NdPdTl (P-62m): calculated and measured properties

Volume
- calculated, r2SCAN: 23.54 Å³/atom
- experiment: 22.92 Å³/atom (diffraction)